Simulation summary

r²SCAN gives LiAg2 (space group P-3m1) (remark: without LO-TO splitting) a highest phonon wavenumber at q = 0 (without LO–TO splitting) of 341 cm^-1. rigid-ion Morse (force field) predicts that Ba₂SrZr₃O₉ (space group P3̄m1) has a lowest optical-branch frequency at the BZ center (negative for an imaginary mode) of 81.05 cm^-1. r²SCAN predicts that a sheet of Ga4SeS3 (-1.6% uniaxial strain in its plane, at right angles to a shortest lattice vector) has a lattice constant a of 3.661 Å, a length of lattice vector b of 6.204 Å, an avg. NN distance rNN of 2.341 Å, a height difference Δz between the highest and lowest atoms of 4.728 Å, a shortest S nearest-neighbour distance of 2.314 Å and a longest S–neighbour distance in the first coordination sphere of 2.348 Å. PET-OMAD-S (machine-learned potential) predicts that CuPt₇ (space group Fm3̄m) (-1% uniaxial strain along [110]) has a volume of 14.6 Å3/atom. Experiment gives unstrained CuPt7 (Fm-3m) a volume of 14.77 Å³/atom (diffraction). GGA-PBE predicts that LiAlO2 (space group P41212) (+0.8% biaxial strain in the (001) plane) has an average electron effective mass of 0.46 m0. PET-OMAD-S (machine-learned potential) gives cuprite (Cu₂O) (at 9 GPa) a volume of 11.8 Å3/atom. When Cu2O (Pn-3m) at ambient pressure is measured, the volume is 12.96 Å³/atom (diffraction). GGA-PBE gives MgZnSiGeO6 (space group R3) (-1.5% biaxial strain in the (0001) plane) a (0001) out-of-plane strain of 0.819 %. r²SCAN+D3(BJ) gives YSc₂Ga₂N₅ (space group Imm2) (+1.6% uniaxial strain along [001], other dimensions held) a direction-averaged hole mass mh (harmonic mean) of 0.450 m0, a ΔE vs. the undeformed cell of 3.399 meV/atom and an axial stress under uniaxial loading (tensile positive) of 5.812 GPa. PBE+D3(BJ) gives TaMoSe₄ (space group P6̄m2) a D_calc of 7.980 g/cm³, an avg. NN distance rNN of 2.562 Å, a lattice constant a of 3.354 Å, a unit-cell parameter c of 12.66 Å and a mean Ta-site bond distance (CN = 6) of 2.581 Å. GGA-PBEsol predicts that Zr₂Ni (space group I4/mcm) has a lattice constant a of 6.423 Å, a unit-cell parameter c of 5.147 Å, a D_calc of 7.542 g/cm³ and an avg. NN distance rNN of 2.676 Å. Experiment gives it a = 6.49, c = 5.27 Å (CuAl2 type) and a density of 7.234 g/cm³ (single crystal, 293 K). GGA-PBE gives Al₃InP₄ (space group Amm2) a volume of 22.1 Å3/atom. PBE+D2 predicts that a two-dimensional (2D) nanosheet of H₂MnO₂ has a vacuum work function of 1.93 eV. HSE06@PBE gives SrI₂ (space group Fm3̄m) (-1.5% biaxial strain in the (001) plane) a theoretical minimum vertical band gap of 3.935 eV. GGA-PBE gives Cu₂OSe (space group P4̄m2) (+4.5% shear strain between [100] and [001]) an avg. NN distance rNN of 2.099 Å, a shortest Se nearest-neighbour distance of 2.398 Å and a longest Se–neighbour distance in the first coordination sphere of 2.419 Å. r²SCAN predicts that NaO (space group P63/mmc) (remark: doubtful) has a density of states within about 0.4 eV of the Fermi energy of 1.737 states/eV per atom. rSCAN predicts that Nb₅MoN₆ (space group P6̄m2) (+1.6% biaxial strain in the (0001) plane) has a volume of 11.2 Å3/atom. GGA-PBEsol predicts that NaBiTi₂O₆ (space group P4mm) has a D_calc of 5.769 g/cm³, an avg. NN distance rNN of 1.959 Å, a lattice constant a of 5.403 Å, a unit-cell parameter c of 4.178 Å and a shortest Bi–X distance (X any atom) of 2.290 Å. Measurements on Na0.5Bi0.5TiO3 (alloy, rhombohedral perovskite, R3c) find a density of 6.01 g/cm³ (ceramic, X-ray density, powder XRD Rietveld). GGA-PBE gives TiWO₅ (space group Cc) a shortest W nearest-neighbour distance of 1.780 Å and a longest W–neighbour distance in the first coordination sphere of 2.166 Å. r²SCAN predicts that w-BN (space group P63mc) (+1.5% uniaxial strain along [0001]) has an average electron effective mass of 0.41 m0. optB88-vdW gives half-Heusler HfPdSn (space group F-43m) a bulk elastic modulus of 120 GPa. LDA gives Cu₂SbBr (space group P3m1) a formation energy of 0.03 eV per atom. WC predicts that SrSe₂ (space group I4/mcm) has a bulk elastic modulus of 48 GPa. GGA-PBE gives Ni (space group Fm3̄m) (spins alternating (001) planes) a D_calc of 9.006 g/cm³ and an avg. NN distance rNN of 2.481 Å. In the lab, Ni (cubic, Fm-3m) shows a density of 8.9 g/cm³ (293 K). GGA-PBE predicts that ZrPtSb₂Cl₂ (space group P2/m) (on the lattice of ZrPtAs2Cl2) has an avg. NN distance rNN of 2.549 Å and a mean Sb-site bond distance (CN = 4) of 2.674 Å. GGA-PBEsol predicts that Zn₃S₂Se (space group P3m1) (+2% biaxial strain in the (0001) plane) has a volume of 20.8 Å3/atom. SevenNet-0 (machine-learned potential) predicts that MgHg₃S₃Se (space group Pm) (-1% biaxial strain in the (001) plane) has a ΔE vs. the undeformed cell of 0.992 meV/atom and a mean in-plane stress σ∥ (positive = tensile) of -0.597 GPa. GGA-PBEsol gives Sr₂FeO₃Cl (space group P4/nmm) (-3% uniaxial strain along [110]) a volume of 15.2 Å3/atom. As measured, unstrained Sr2FeO3Cl (P4/nmm) has a volume of 15.72 Å³/atom (diffraction). GGA-PBE gives YTiO3 (space group Pm-3m) a density of states within about 0.2 eV of the Fermi energy of 0.374 states/eV per atom. HSE gives AgGaSeTe (space group I2₁2₁2₁) a theoretical electronic band gap of 1.26 eV. GGA-PBE predicts that Pb₂SrCl₆ (space group I4/mmm) has a volume of 34.5 Å3/atom. GGA-PBE gives MgZnSe2 (space group P3m1) (-0.5% uniaxial strain along [1-100]) an average Poisson strain of 0.157 %. revPBE predicts that LiVCl₄ (space group I4₁md) has a magnetic moment per atom of 0.33 Bohr magnetons per atom.